SevenNet-l3i5 (machine-learned potential) run on HgO (No. 186) (remark: doubtful) finished: volume = 18.1 Å³ per atom; vs lab value: HgO (Imm2): volume = 16.13 Å³/atom (diffraction)
r2SCAN+D3(BJ) run on Pt2ZrS3Se3 (No. 8) finished: density = 7.007 g/cm³, mean distance to the nearest neighbour = 2.460 Å, lattice constant a = 18.16 Å, lattice constant b = 3.648 Å, lattice constant c = 5.829 Å, β of the conventional cell = 92.18 °
GGA-PBEsol run on Ti4ScHf3As4 (No. 107) finished: formation energy = -1.00 eV per atom
MS1 run on TiRb2Br2Cl4 (No. 139) finished: volume = 31.2 Å³ per atom
HSE06 hybrid DFT run on Pt3Ir6ZrHf2 (No. 12), under biaxial strain of +1.5% in the (001) plane finished: density of states within about 0.4 eV of the Fermi level = 0.338 states/eV per atom, energy relative to the unstrained cell = 13.36 meV/atom, mean in-plane stress, positive in tension = 8.883 GPa
HSE06 hybrid DFT run on ZnCuNb (No. 63) finished: formation energy = 0.09 eV per atom
DFT-LDA run on Mg5TiSn2 (C222) finished: magnetic moment = 0.07 μB per atom
PET-OMat-S (machine-learned potential) run on AlPtRhTi (No. 119), at the lattice parameters of TiCoPtAl (remark: without LO-TO splitting) finished: highest zone-center phonon = 352 cm⁻¹
r2SCAN+SOC run on Zn2Ge2P3As (C2) finished: hole mass (harmonic mean over directions) = 0.201 m_e
GGA-PBEsol run on Co3N (No. 182), under biaxial strain of -0.75% in the (11-20) plane finished: lattice constant a = 4.449 Å, lattice constant c = 4.241 Å, density = 8.652 g/cm³, mean distance to the nearest neighbour = 1.840 Å, shortest distance from N to its first shell of neighbours = 1.840 Å, longest distance from N to its first shell of neighbours = 1.848 Å; vs lab value: unstrained Co3N (hexagonal close-packed): density = 7.92 g/cm³
r2SCAN+SOC run on RuSi2Al6 (No. 189) finished: formation energy = -0.17 eV per atom
GGA-PBEsol run on Cu2AuPtPd (No. 8), at 2.5 GPa (remark: without LO-TO splitting) finished: highest zone-center phonon = 219 cm⁻¹
N12 run on ZnHgCd2Te4 (No. 25) finished: electron effective mass = 0.03 electron masses
r2SCANh run on YGdO2F2 (No. 12) finished: magnetic moment = 1.17 μB per atom
HSE06 hybrid DFT run on wurtzite GaP (P63mc), +1.5% biaxial strain in the (10-10) plane finished: calculated smallest direct gap = 2.143 eV; vs lab value: GaP (P63mc): band gap = 2.19 eV (nanostructure, film, 10 K, photoluminescence excitation)
GGA-PBEsol run on chalcopyrite CdGeAs2 (No. 122), +1.2% shear deformation between [001] and [110] (remark: without LO-TO splitting) finished: highest zone-center phonon = 260 cm⁻¹; vs lab value: CdGeAs2 (I-42d): highest zone-centre phonon = 274 cm⁻¹ (at room temperature, by Raman scattering, on a slice of an ingot)
GGA-PBEsol run on GaKTe2 (No. 140) finished: formation energy = -0.67 eV per atom
HISS run on Li3TaSe2Te2 (Cmm2) finished: calculated smallest direct gap = 3.441 eV, hole mass (harmonic mean over directions) = 1.123 m_e, shear modulus (Hill average) = 5.31 GPa, Young's modulus (Hill average) = 13.37 GPa, Poisson's ratio (Hill average) = 0.258, longitudinal speed of sound in a polycrystal = 2.080 km/s
SCAN run on SrCaIr4Ge4 (Cmmm), +0.5% biaxial strain in the (001) plane finished: density of states within about 0.2 eV of the Fermi level = 0.244 states/eV per atom, energy relative to the unstrained cell = 0.703 meV/atom, mean in-plane stress, positive in tension = 1.295 GPa
HSE06 hybrid DFT run on AlSbO4 (P21) finished: volume = 20.0 Å³ per atom
optB86b-vdW+U run on NbBiFe2O6 (No. 146) finished: largest spin moment on one atom = 3.746 μB
GGA-PBEsol run on PtRhCu2 (Cmmm) finished: volume = 12.9 Å³ per atom
revTPSS run on PbSbO2I (No. 107) finished: formation energy = -1.17 eV per atom
evGW@r2SCAN run on HgNa2Cs2As2 (No. 166) finished: calculated band gap = 1.81 eV